Calculated properties

rock-salt AgF [Fm-3m] by SevenNet-0 (machine-learned potential) -> V/N 16 Å³ per atom [expt.: volume = 14.89 Å³/atom (diffraction)]
MgCd<sub>2</sub>Mn<sub>3</sub>Te<sub>6</sub> [#123] by MACE-MPA-0 (machine-learned potential) -> V/N 26 Å³ per atom
Pt<sub>2</sub>SiGe [#26], uniaxial strain ε = +0.75% along [100] by PET-OMAD-S (machine-learned potential) -> V/N 16 Å³ per atom
quadruple perovskite CaCu<sub>3</sub>V<sub>4</sub>O<sub>12</sub> by PET-OMat-S (machine-learned potential) -> V/N 10 Å³ per atom [expt.: volume = 9.66 Å³/atom (diffraction)]
MgCd<sub>2</sub>CuO<sub>4</sub> [#160] by PBEsol -> V/N 14 Å³ per atom
NbVO<sub>5</sub> [#9] by PET-OMat-S (machine-learned potential) -> V/N 12 Å³ per atom
CaCdHg<sub>6</sub>S<sub>8</sub> [#111], pressure: 4 GPa by SevenNet-0 (machine-learned potential) -> V/N 26 Å³ per atom
B2NP [P-6m2] by rev-vdW-DF2 -> V/N 12 Å³ per atom